Computed values

crystal, space group, system, method, V/N [A^3/atom], observed
Zr₃ScIn₂Al₂, I4mm, -, HSE06, 20.5, -
V₂Ni, Fmmm, -, PBEsol, 11.9, -
CdZn₂SeTe₂, I4̄m2, -, HSE06, 28.9, -
W₂CoIrNi₂Si₆, Fmm2, -, HSE06, 14.1, -
VNi2Ga, P4/mmm, -, PBEsol, 11.7, VNi2Ga (Fm-3m): volume 12.23 Å³/atom (diffraction)
HfSi₄C₃Ge₂, Cm, -, HSE12, 14.6, -
LuTaS₄, C2/c, uniaxially strained by +1% along [001], r2SCAN, 21.1, -
K₂LiSb, R3m, -, PBEsol, 33.0, -
PtSeBr₂, P2₁/m, -, r2SCAN+rVV10, 25.6, -
ZrAuGa₂, P4/mmm, -, LAK, 18.2, -
MgAg₄P₂, P4₂/mnm, -, PBEsol, 17.8, -
Ta₃W₄Mo, Pmm2, -, OFR2, 16.7, -
SnB2TiS6, R-3, -, PET-OMat-S (machine-learned potential), 20.4, -
calcium hafnate, R3c, -, LDA, 12.3, -
CdSn₂Se₂Te, P3m1, biaxially strained by +1.5% in the (0001) plane, r2SCAN-L, 28.2, -
orthorhombic nickel monosilicide, Pnma, uniaxially strained by +2% along [100], MS-PBEl, 11.9, unstrained NiSi (Pnma): volume 12.15 Å³/atom (diffraction)
W₄Mo, Fmmm, uniaxially strained by +1.6% along [010], PBEsol, 15.7, -
Ba₂Cd₃AgGe₄, C222, -, r2SCAN, 24.5, -
Cs₄BaSr₃As₂Sb₂, Fmm2, -, PBEsol, 44.0, -
Ca6SnS8, Fm-3m, -, PET-MAD-S 1.6 (machine-learned potential), 24.3, -
Ag2Se, P-3m1, -, HSE03, 21.1, "Ag2Se (P212121): volume 19.86 Å³/atom (290 K, diffraction)"
Sn₂Ge₂Te₅Se₃, P1, -, PBEsol, 31.9, -
Nb₄SnC₂P, P6̄m2, -, TM, 14.5, -
B19 MoPt, -, uniaxially strained by -0.5% along [001], PET-MAD-S 1.6 (machine-learned potential), 15.1, -